DFT results

crystal  symmetry  system  method  remark  result  lab value
MoReO6  No. 99  -  RPBE  -  density of states N(E) averaged over approximately EF ± 0.2 eV 0.169 states/eV per atom  -
Al3CuNiIr  No. 63  on the lattice of CoNiCuAl3  DFT (r2SCAN)  -  density of states N(E) averaged over approximately EF ± 0.4 eV 0.342 states/eV per atom  -
ordered BaZrSe1.5Te1.5  No. 38  -  DFT (PBEsol)  -  a-axis length 6.394 Å; b 7.189 Å; c-axis lattice parameter 13.04 Å; density ρ 5.965 g cm⁻³; mean distance to the closest neighbouring atom 2.909 Å  -
ordered Cd0.5Zn0.5WO4  No. 3  +3% uniaxial strain along [010]  DFT-LDA  -  volume per atom 11.5 A^3/atom  -
Mg3Na2P2S  P4/mmm  -0.8% biaxial strain in the (001) plane  DFT (PBEsol)  -  volume per atom 18.5 A^3/atom  -
inverse spinel Ga2MgO4  No. 74  +1.5% uniaxial strain along [001]  DFT (PBEsol)  -  a-axis length 5.795 Å; b 5.888 Å; c-axis lattice parameter 8.382 Å; density ρ 5.290 g cm⁻³; mean distance to the closest neighbouring atom 1.916 Å; minimum distance from Mg to its nearest neighbors 2.035 Å  unstrained Ga2MgO4 (inverse spinel, Fd-3m): density 5.33 g/cm³
Al2Nb3Ti3C4  No. 156  -  DFT (PBE)  -  density ρ 5.558 g cm⁻³; mean distance to the closest neighbouring atom 2.270 Å; a-axis length 3.102 Å; c-axis lattice parameter 18.80 Å; average distance from the Nb site to its 3 nearest neighbors 2.156 Å  -
Co2C  No. 58  +1.2% biaxial strain in the (001) plane  DFT (PBE)  -  a-axis length 4.411 Å; b 4.415 Å; c-axis lattice parameter 2.843 Å; density ρ 7.790 g cm⁻³; mean distance to the closest neighbouring atom 1.896 Å; minimum distance from C to its nearest neighbors 1.896 Å  Co2C (Pnnm): a = 4.465 Å (powder, on the paper's own axes); unstrained Co2C (Pnnm): density 7.76 g/cm³
SnS2  Fd-3m  -  DFT (PBEsol)  -  a-axis length 10.35 Å; density ρ 4.376 g cm⁻³; mean distance to the closest neighbouring atom 2.572 Å  SnS2 (berndtite, P-3m1): density 4.5 g/cm³ (synthetic)
NiCu  P-6m2  -  WC  -  mean carrier speed at the Fermi energy 3.442 10⁵ m/s  -
AlMo2W  No. 40  -2.4% uniaxial strain along [001]  MACE-MPA-0 (machine-learned potential)  -  volume per atom 15.2 A^3/atom  -
ordered Ge1.5Si1.5N4  No. 5  +1.2% uniaxial strain along [001]  PET-OMat-S+D3(BJ) (machine-learned potential)  -  strain-induced change in total energy 0.989 meV/atom; σ (uniaxial, tension positive) 2.507 GPa  -
BiSbSe3  -  2D form  WC  -  electron affinity (EA) 5.15 eV  -
Mg2Pb  Fm-3m  +1.5% biaxial strain in the (001) plane, other dimensions held  DFT (PBE)  -  lowest Γ-point phonon frequency excluding acoustic modes (imaginary reported as negative) 155.0 cm-1  -
rhombohedral WS2  -  -1% biaxial strain in the (10-10) plane  PBE+D3(BJ)  -  c-axis lattice parameter 17.94 Å; density ρ 8.032 g cm⁻³; mean distance to the closest neighbouring atom 2.401 Å; minimum distance from W to its nearest neighbors 2.401 Å; distance from tungsten to the furthest atom in its first coordination sphere 2.410 Å; (10-10) out-of-plane strain 0.286 %  unstrained WS2 (3R, R3m): density 7.73 g/cm³; unstrained WS2 (rhombohedral, R3m): a = 3.162, c = 18.5 Å
ordered Ga0.5Al0.5Sb  No. 115  -  DFT (PBEsol)  -  lowest Γ-point phonon frequency excluding acoustic modes (imaginary reported as negative) 55.81 cm-1  -
Nb2TaZrN4  No. 156  -  PET-MAD-S 1.6 (machine-learned potential)  -  GH 193.8 GPa; Young's modulus E in the Hill approximation 460.4 GPa; stiffness matrix element C11 493.3 GPa; stiffness matrix element C12 118.9 GPa; stiffness matrix element C13 90.87 GPa; stiffness matrix element C33 633.6 GPa  -
Zr2PbBaO6  No. 123  +0.5% biaxial strain in the (001) plane  LAK  -  me* 0.87 m_e  -
SnRu2PbO6  No. 123  -  DFT (r2SCAN)  -  spin polarization near EF -44.89 %  -
ordered W0.75Mo0.25SSe  No. 25  +1% biaxial strain in the (010) plane  PBE+D3(BJ)  -  a-axis length 3.245 Å; b 12.41 Å; c-axis lattice parameter 5.621 Å; density ρ 8.005 g cm⁻³; mean distance to the closest neighbouring atom 2.476 Å; minimum distance from W to its nearest neighbors 2.428 Å  -
FeAgGa2  Amm2  -  DFT (PBE)  -  density of states N(E) averaged over approximately EF ± 0.2 eV 0.583 states/eV per atom; mean carrier speed at the Fermi energy 3.492 10⁵ m/s; spin polarization near EF -53.77 %; maximum atom-resolved spin moment 2.391 μ_B  -
WCuPb2S6  No. 87  -  DFT (PBEsol)  -  density of states N(E) averaged over approximately EF ± 0.2 eV 0.575 states/eV per atom  -
SnPtAlLi  No. 216  -  DFT-LDA  without LO-TO splitting  highest Γ-point phonon frequency 348 cm-1  -
ordered Sn0.625Si0.375  No. 8  -  rSCAN  doubtful: it includes the strain energy of another functional's geometry  ΔEf 0.16 eV/atom  -